[MACE-MPA-0 (machine-learned potential)] NiAs-type SnPt [P6₃/mmc, No. 194], uniaxially strained by +1% along [11̄00]: total energy per atom referenced to zero strain = 0.495 meV atom⁻¹, σ_uniaxial (tensile > 0) = 0.761 GPa
[revPBE] Mn3Ge [Pm-3m]: mean density of states in a window of roughly ±0.2 eV centred on EF = 1.212 states/eV per atom, mean magnitude of the group velocity on the Fermi surface = 1.763 10⁵ m/s, spin polarization P close to the Fermi level = 20.63 %, maximum site-projected spin moment = 1.924 μB; vs experiment: ordered moment 0.87 μB (powder, for Mn, saturation magnetisation per Mn)
[revPBE] ordered TiSi₀.₇₅Ge₀.₂₅ [P2/m, No. 10], (001) plane strained biaxially by -1.2%: mean density of states in a window of roughly ±0.2 eV centred on EF = 0.557 states/eV per atom, total energy per atom referenced to zero strain = 2.253 meV atom⁻¹, half-trace of the in-plane stress tensor (compression negative) = -2.018 GPa
[GW (G0W0@PBE)] ordered In₀.₇₅Ga₀.₂₅Se₀.₇₅S₀.₂₅ [P3m1, No. 156], (0001) plane strained biaxially by +1.5%: calculated band gap = 0.75 eV